{"formula": "IrZr2", "sg": "I4/mcm, tetragonal", "xc": "optB88-vdW", "density of electronic states g(E) within roughly 0.2 eV on either side of the Fermi level [states/eV per atom]": 1.232}
{"formula": "B19 PtTi", "sg": "Pmma, orthorhombic", "case": "(1 0 0)-oriented surface, 9.1 Å slab", "xc": "LDA", "remark": "doubtful: the cells may differ in a second way, such as a distortion that only some of them made, so their differences needn't come from the stated change", "density of electronic states g(E) within roughly 0.2 eV on either side of the Fermi level [states/eV per atom]": 1.224}
{"formula": "CdMg3Te6Zn2", "sg": "P31m, trigonal", "xc": "PBEsol", "conduction-band effective mass [mₑ]": 0.11}
{"formula": "GeIr", "sg": "Pnma, orthorhombic", "case": "(0 1 0)-oriented surface, 3.6 Å slab", "xc": "MACE-MPA-0 (machine-learned potential)", "surface energy σ [J m-2]": 1.03}
{"formula": "ordered Si0.5Ge0.5", "sg": "Imm2, orthorhombic", "case": "substitutional As impurity at the Ge site (As(Ge)), -1.2% (110) epitaxial strain, dopant fraction 1/16", "xc": "PBE", "lattice parameter a [Å]": 3.921, "b [Å]": 4.006, "unit-cell parameter c [Å]": 5.545, "mean dopant-site bond length (CN = 4) [Å]": 2.451, "lattice volume change on a per-atom basis [%]": 0.380}
{"formula": "PdSeTe", "sg": "P3m1, trigonal", "case": "(11-20)-oriented surface, 9.8 Å slab", "xc": "r2SCAN", "surface energy σ [J m-2]": 0.60}
{"formula": "CuPSr", "sg": "P63/mmc, hexagonal", "xc": "PW91", "density of electronic states g(E) within roughly 0.4 eV on either side of the Fermi level [states/eV per atom]": 0.126}
{"formula": "alpha-GeSe", "sg": "Pnma, orthorhombic", "case": "2D sheet, layer count 4", "xc": "rVV10", "remark": "doubtful: the k-points may have missed a band edge, or a crossing of bands", "IP [eV]": 4.82, "expt.": "GeSe (orthorhombic (GeS-type, Pnma)): ionisation energy = 5.47 eV (photoemission)"}
{"formula": "Zn2SSe", "sg": "P3m1", "case": "(11-20) surface, 7.9 Å film", "xc": "HSE06@PBE", "computed bandgap [eV]": 3.32}
{"formula": "ordered AlP0.2As0.8", "sg": "R3m, rhombohedral", "xc": "PBE", "conduction-band effective mass [mₑ]": 0.33}
{"formula": "MoSSeTe2W", "sg": "P1, triclinic", "case": "neutral antisite Mo on the W sublattice (Mo(W)) (site 2 of 2), supercell of 24 atoms", "xc": "PBE0@PBE", "computed largest energy gap near the Fermi level [eV]": 1.808, "computed ε(lowest unoccupied) − ε(highest occupied) [eV]": 1.808}
{"formula": "ordered Sn0.5Ge0.5Se2", "sg": "P2/m, monoclinic", "xc": "revPBE+D3(BJ)", "remark": "doubtful: it includes the strain energy of another functional's geometry", "E_form [eV/atom]": -0.25}